First-principles data

Formula; Space group; Method; Theoretical band gap [eV]; experimental value
tetragonal SrTiO3; I4/mcm; DFT-LDA; 1.92; band gap = 3.26 eV (perovskite, single crystal, 3 K, optical absorption)